Simulation summary

MACE-MPA-0 (machine-learned potential) gives Mg1 O6 Rh1 Sr2 (100) [I4/m] (slab thickness = 11.0 Å) (remark: not the ground state) a specific surface energy of 1.01 J m-2.

HSE predicts that F3 Ir1 [R-3c] has a formation enthalpy of -1.50 eV per atom. Experimentally, it has a formation enthalpy of -1013 kJ/mol for Ir2F6 (0 K).

r2SCAN+SOC predicts that Ag2 Ca3 N2 Rh2 Sr1 [Fmmm] has an average DOS within approximately ±0.4 eV of the Fermi level of 0.369 states/eV per atom and an alloy formation enthalpy from the P4/mmm parent compounds Ca2RhAgN and Sr2RhAgN of 12.50 meV/atom.

GGA-PBEsol gives KHCl2 [C2/m] a cell volume per atom of 30.3 Å³/atom.

HSE predicts that a barium substitutional on titanium in tetragonal SrTiO3 [I4/mcm] (1 in every 8 substituted) has a ΔE_sub of 11.67 eV.

r2SCAN+rVV10 gives Ge3 Sc2 Te6 [Cm] an average DOS within approximately ±0.4 eV of the Fermi level of 0.199 states/eV per atom.

r²SCAN gives Au1 Cd1 Rb1 S2 [Pcca] a cell volume per atom of 27.7 Å³/atom. In the lab, it shows a volume of 27.03 Å³/atom (diffraction).

HSE gives a neutral Ag-on-In antisite (site 1 of 2) in Au12AgIn3 [Amm2] (32-atom cell) an average DOS within approximately ±0.4 eV of the Fermi level of 0.256 states/eV per atom.

r²SCAN gives Ga2 La1 Ni2 Sc1 (11-20) [P-3m1] (slab thickness = 8.5 Å) a specific surface energy of 1.47 J m-2.

WC gives a neutral oxygen interstitial defect in Ni3 Ru1 Si4 [R3] (32-atom host supercell) an average DOS within approximately ±0.4 eV of the Fermi level of 0.268 states/eV per atom.

r2SCAN+rVV10 gives a neutral lithium interstitial defect in Cs3 H5 Mn1 [I4/mcm] (36-atom host supercell, chemical potentials taken from the elemental phases) a defect formation energy of 0.72 eV.

HSE predicts that NpH2 [Fm-3m] (remark: not the ground state; doubtful: the cells may be in different spin or electronic states, so their differences needn't come from the stated change) has an average DOS within approximately ±0.4 eV of the Fermi level of 0.446 states/eV per atom, a spin polarization near the Fermi level of 56.00 % and a maximum site-projected spin moment of 2.835 μB.

PET-OMat-S (machine-learned potential) predicts that Sb3 Te2 [R-3m] (remark: doubtful: it relaxed to a cell whose proportions differ from the given one's by over 8%) has a formation enthalpy of -0.06 eV per atom.

BEEF-vdW gives a copper substitutional on gold in Ag2 Au3 Sr1 [P6/mmm] (1 in every 18 substituted) a ΔE_sub of 0.32 eV.

r²SCAN predicts that Au2 In1 Zr3 [P4/mmm] has a lattice constant a of 3.139 Å and a c of 12.39 Å.

r²SCAN gives a neutral Ru-on-Co antisite in VRuCoSi3 [R3m] (24-atom cell, from the pure elements) a defect formation energy of 0.24 eV.